DFT results

Cr<sub>3</sub>MnTe<sub>4</sub> (P2/m, monoclinic)
functional: r2SCAN
net spin moment: 1.98 μB/atom

w-boron nitride (P6<sub>3</sub>mc, hexagonal)
functional: PBE+D4
lowest optical phonon frequency at Γ (imaginary shown as negative): 473.2 cm-1

RbCd<sub>4</sub>P<sub>3</sub> (R-3m, rhombohedral)
functional: PBE0
calculated E<sub>g</sub>^dir: 1.212 eV

BaFe<sub>2</sub>PAs (I4mm, tetragonal)
functional: SCAN
DOS within ~0.2 eV of E<sub>F</sub>: 0.534 states/eV per atom

TiVO<sub>4</sub> (P2<sub>1</sub>/m, monoclinic), biaxially strained by -3% in the (100) plane
functional: PBE+U
remark: doubtful: the cells may differ in a second way, such as a distortion that only some of them made, so their differences needn't come from the stated change
m<sub>h</sub>* (harmonic average over directions): 7.468 mₑ

high cristobalite (silica)
functional: LAK
calculated E<sub>g</sub>^dir: 5.579 eV
expt.: SiO2 (P42/mnm): optical gap = 8.75 eV (single crystal, 290 K, optical absorption threshold)

MgSiP2 (Pna21)
functional: PBE
formation energy: -0.44 eV/atom

SrGeMoO6 (P312), -1.5% biaxial strain in the (11-20) plane
functional: PBE
unit-cell parameter a: 5.111 Å
c-axis length: 5.324 Å
mass density: 4.790 g/cm^3
mean distance to the closest neighbouring atom: 1.982 Å
d<sub>min</sub>(Mo–first shell): 1.914 Å
d<sub>max</sub> from Mo to its first coordination shell: 1.944 Å

Ba<sub>2</sub>FeNbO<sub>6</sub> (barium iron niobate) (P4/mmm, tetragonal)
functional: PBEsol
DOS within ~0.2 eV of E<sub>F</sub>: 0.256 states/eV per atom
electron spin polarization in an energy window around E<sub>F</sub>: -45.25 %
largest local magnetic moment (spin contribution): 3.369 Bohr magnetons

Nb<sub>2</sub>MoReS<sub>8</sub> (Pmm2, orthorhombic)
functional: GFN1-xTB (tight binding)
cell volume per atom: 16.2 Å^3/atom

LaInTe<sub>3</sub> (P3m1, trigonal)
functional: PBE+D3(BJ)
remark: doubtful
mean clamped-ion dielectric constant: 12.26
zero-frequency electronic refractive index (directional average): 3.502

HfSn (Pm-3m, cubic)
functional: r2SCAN
remark: doubtful: it includes the strain energy of another functional's geometry
total energy with respect to the P213 structure: 252.4 meV/atom

ordered TaW₀.₅Mo₀.₅P₂ (Pmm2), +1% uniaxial strain along [100], other dimensions held
functional: PBEsol
DOS within ~0.2 eV of E<sub>F</sub>: 0.436 states/eV per atom
E(ε) − E(0): 1.447 meV/atom
uniaxial stress (+ tensile, − compressive): 3.185 GPa

MgO (magnesium oxide), biaxially strained by -0.8% in the (001) plane
functional: PBE
static k value: 10.4
expt.: unstrained MgO (Fm-3m): static permittivity = 9.65 (298 K, dielectric measurement)

Y<sub>2</sub>ScGaN<sub>4</sub> (P2/m, monoclinic)
functional: PBEsol
lowest optical phonon frequency at Γ (imaginary shown as negative): -75.09 cm-1

CaCuSi (P-62m, hexagonal)
functional: PBEsol
DOS within ~0.2 eV of E<sub>F</sub>: 0.503 states/eV per atom
VRH shear modulus G: 45.36 GPa
polycrystalline Young's modulus (Hill): 113.9 GPa
C11: 117.2 GPa
C12: 48.76 GPa
C13: 55.34 GPa

Sn<sub>2</sub>GeTe<sub>3</sub> (P-3m1, trigonal), uniaxial [0001] strain of +1%
functional: r2SCAN
cell volume per atom: 30.4 Å^3/atom

RbCuTiN2 (P-4m2)
functional: r2SCAN
m<sub>h</sub>* (harmonic average over directions): 1.500 mₑ

cubic aluminum phosphide
functional: PBEsol
unit-cell parameter a: 5.476 Å
mass density: 2.344 g/cm^3
mean distance to the closest neighbouring atom: 2.371 Å
d<sub>min</sub>(P–first shell): 2.371 Å
d<sub>max</sub> from P to its first coordination shell: 2.371 Å
expt.: a = 5.43 Å (zincblende (B3)), density = 2.41 g/cm³

Sr<sub>2</sub>H<sub>3</sub>I (P-3m1, trigonal), uniaxial [1-100] strain of +2%
functional: PBE
remark: without LO-TO splitting
highest phonon wavenumber at q = 0 (without LO–TO splitting): 915 cm-1

SnGe<sub>2</sub>S<sub>3</sub> (P3m1, trigonal)
functional: PBEsol
remark: without LO-TO splitting
highest phonon wavenumber at q = 0 (without LO–TO splitting): 255 cm-1

3R-CaSi2 (R-3m)
functional: MACE-MPA-0 (machine-learned potential)
remark: without LO-TO splitting
highest phonon wavenumber at q = 0 (without LO–TO splitting): 358 cm-1
expt.: CaSi2 (layered Zintl phase, R-3m): highest zone-centre phonon = 415 cm⁻¹ (powder, Raman spectroscopy)

SiGeO4 (Pnc2)
functional: r2SCAN
calculated bandgap energy: 4.20 eV

CdI2-type magnesium iodide
functional: PBE+D3(BJ)
average electron effective mass: 0.47 mₑ